Simulation summary

GGA-PBEsol run on rock-salt CdS, +4.5% biaxial strain parallel to (001) finished: atomic volume = 21 A^3/atom; vs expt.: unstrained CdS (F-43m): volume 24.81 Å³/atom (diffraction)
SCAN run on SrAlGeH in P3m1 finished: atomic volume = 19 A^3/atom
r²SCAN+D3(BJ) run on HfSnSSe3 in P3m1, -2% biaxial strain in the (0001) plane finished: atomic volume = 24 A^3/atom
GGA-PBEsol run on Ga4Al2P5As in Pmm2, at 2 GPa finished: atomic volume = 20 A^3/atom
MACE-MPA-0+D3(BJ) (machine-learned potential) run on ordered Hf0.5Zr0.5O2 in #7, [100] axis strained uniaxially by +1% finished: atomic volume = 12 A^3/atom
GGA-PBEsol run on barium lead titanium oxide (BaPbTi2O6) in #25 finished: atomic volume = 13 A^3/atom
r²SCAN run on lanthanum germanide (LaGe2) in #139 finished: atomic volume = 27 A^3/atom
GGA-PBE run on ordered Ga0.5Al0.5P in #160, [1-100] axis strained uniaxially by -3% finished: atomic volume = 21 A^3/atom
PET-OMat-S (machine-learned potential) run on cesium silver indium bromide (Cs2AgInBr6) in #123 finished: atomic volume = 36 A^3/atom
LDA run on Ti-Nb-Li compound TiNb3Li4 in #229, -3% biaxial strain parallel to (111) finished: atomic volume = 14 A^3/atom
LDA run on B2 NiMn in Pm-3m finished: atomic volume = 11 A^3/atom; vs expt.: volume 13.23 Å³/atom (diffraction)
PET-OMat-S (machine-learned potential) run on lithium niobium oxide (LiNbO3) in #12, [010] axis strained uniaxially by -0.8% finished: atomic volume = 13 A^3/atom; vs expt.: unstrained LiNbO3 (R3c): volume 10.62 Å³/atom (300 K, diffraction)
PBE+D4 run on CdI2-type I2Mg finished: atomic volume = 34 A^3/atom; vs expt.: volume 34.18 Å³/atom (150 K, diffraction)
r²SCAN run on SeSn3Te2 in #164 finished: atomic volume = 31 A^3/atom
GGA-PBE run on GeSi3O8 in P3, -1.5% biaxial strain in the (0001) plane finished: atomic volume = 16 A^3/atom
GGA-PBEsol run on BGe2Nb in #160, at 20 gigapascals finished: atomic volume = 13 A^3/atom